1. W$_{4}$PI in P4mm, #99: r²SCAN+rVV10 DOS near E$_{F}$ (about ±0.2 eV) 0.648 states/eV per atom
2. Cd$_{5}$ZnS$_{6}$ in P3m1, #156, +1% biaxial strain in the (0001) plane: DFT (PBE) total energy per atom referenced to zero strain 1.354 meV per atom, average in-plane normal stress (+ tensile, − compressive) 0.863 GPa
3. MoRuSiGe in Pmm2, #25: DFT (PBE) cell length a 3.023 Å, lattice constant b 4.303 Å, c lattice constant 12.97 Å, D$_{calc}$ 8.791 g/cm³, average nearest-neighbor distance ⟨d$_{NN}$⟩ 2.579 Å
4. Ga2AlPAs2 in P3m1, +1.5% biaxial strain in the (11-20) plane: DFT-LDA calculated bandgap 0.78 eV
5. ScMg$_{2}$ in I4$_{1}$/amd, #141: PET-OMat-S (machine-learned potential) V/N 22.9 Å³ per atom
6. rock-salt SnTe in Fm-3m: r2SCAN meta-GGA calculated bandgap 0.00 eV [measured: band gap = 0.18 eV (rock salt)]
7. In$_{4}$Ga$_{2}$NAs$_{5}$ in C2, #5: DFT (PBEsol) average distance from the N site to its 4 nearest neighbors 2.138 Å
8. Mg$_{5}$Zn$_{2}$O$_{7}$ in R$\bar{3}$m, #166, -2.25% uniaxial strain along [11-20], other dimensions held: DFT (PBEsol) m$_{h}$* (harmonic average over directions) 1.087 m_e, total energy per atom referenced to zero strain 5.287 meV per atom, stress along the uniaxial loading direction (positive for tension) -7.845 GPa
9. ZrAg3B2 in P6/mmm: DFT (PBE) formation enthalpy 0.56 eV atom⁻¹
10. In$_{2}$SbBi in P4mm, #99, -1.2% biaxial strain in the (110) plane: DFT-LDA average in-plane normal stress (+ tensile, − compressive) -0.773 GPa
11. Fe2PtPd in Pmmm: EAM (force field) VRH shear modulus G 57.66 GPa, Young's modulus (Voigt–Reuss–Hill average) 156.9 GPa, Poisson's ratio from the Hill-averaged bulk and shear moduli 0.360, polycrystalline P-wave velocity 4.475 km/s, polycrystalline transverse sound velocity 2.091 km/s, Debye temperature from elastic constants 298.0 K
12. MgZn$_{2}$Se$_{3}$ in P3m1, #156: WC average electron effective mass 0.11 m_e
13. BN in P-6m2, +3% biaxial strain in the (0001) plane: r²SCAN+rVV10 V/N 9.3 Å³ per atom [measured: unstrained BN (F-43m): volume = 5.91 Å³/atom (diffraction)]
14. ordered Ba$_{0.5}$Ca$_{0.5}$TiO$_{3}$ in Fm$\bar{3}$m, #225, -0.75% biaxial strain in the (111) plane: r²SCAN+SOC (remark: doubtful: the result may have an error that comes from the set-up or the analysis) average electron effective mass 0.61 m_e
15. PtPdGeSi in Pmn2$_{1}$, #31: DFT (PBE) DOS near E$_{F}$ (about ±0.2 eV) 0.246 states/eV per atom
16. MoV$_{4}$C$_{5}$ in R$\bar{3}$m, #166, at 8 GPa: DFT-LDA DOS near E$_{F}$ (about ±0.2 eV) 0.556 states/eV per atom